Computed values

In₄GeSb₂S in I4̄2m, #121 by mBEEF => ΔH_f -0.2 eV per atom
CsZnBiF₆ in P312, #149, under biaxial strain of -1.5% in the (101̄0) plane by GW (G₀W₀@HSE06) => calculated band gap 7.9 eV
HfZrNiS₄ in Cm, #8, under biaxial strain of -1% in the (001) plane by r2SCAN meta-GGA => min. optical phonon freq. at Γ (imag. as negative) 94.56 cm⁻¹
CdO in P3m1, #156 by M08-HX => calculated band gap 3.8 eV; vs experiment: CdO (Fm-3m): optical gap 2.3 eV
BaPt₃ in R3̄m, #166 by HSE06 hybrid DFT => calculated band gap 0.0 eV
Ir₂CuZn₅ in I4/mmm, #139 by DFT (PBEsol) => elastic stiffness coefficient c44 88.23 GPa, Poisson's ratio ν_H in the Hill approximation 0.332, polycrystalline longitudinal elastic wave velocity v_l 4.695 km/s, aggregate shear-wave velocity V_S 2.356 km/s, θ_D from elastic constants 333.4 K
orthorhombic VIr, -1.2% [010] uniaxial strain by SG4 => min. optical phonon freq. at Γ (imag. as negative) 124.7 cm⁻¹
PbSiGe₆ in I4̄, #82 by HSE06 hybrid DFT => volume per atom 24 Å3/atom
Cs₄PI in R3̄m, #166 by PET-OMat-S (machine-learned potential) => volume per atom 59 Å3/atom
Tl₂PbI₄ in C2/m, #12 by r2SCAN+SOC => calculated smallest direct gap 1.791 eV
AlPtCu₄ in F4̄3m, #216 by MS1 => electronic DOS in a window of about ±0.2 eV centered on the Fermi energy 0.369 states/eV per atom
wurtzite CdS in P63mc, +1.5% shear strain between [0001] and [1-100] by vdW-DF-cx (remark: without LO-TO splitting) => top zone-centre optical mode 296 cm⁻¹; vs experiment: CdS (F-43m): highest zone-centre phonon 246 cm⁻¹ (film, 4.1 nm, 100 K, in situ resonant Raman)
Sc4Y3N7 in R3m by r2SCAN meta-GGA (remark: doubtful) => direction-averaged optical dielectric constant 10.19, direction-averaged n(0) 3.192
InAlSb₂ in Pmm2, #25 by DD-RSH-CAM => calculated band gap 0.9 eV
NbNiCu₂ in P4mm, #99, in the unit cell of MoNiCu₂ by HISS (remark: without LO-TO splitting) => top zone-centre optical mode 281 cm⁻¹
Sc₂PBi in P6₃/mmc, #194, under biaxial strain of +0.5% in the (112̄0) plane by DFT (PBEsol) (remark: without LO-TO splitting) => top zone-centre optical mode 341 cm⁻¹